KNa3WO5 (C2/m): theory against experiment

Volume: calculated: r²SCANh 14.53 Å³/atom; r²SCAN+rVV10 14.39 Å³/atom; the RPA on the volume (on PBEsol's orbitals) 14.67 Å³/atom; r²SCAN 14.62 Å³/atom; GGA-PBE 15.3 Å³/atom | expt.: 15.13 Å³/atom (diffraction)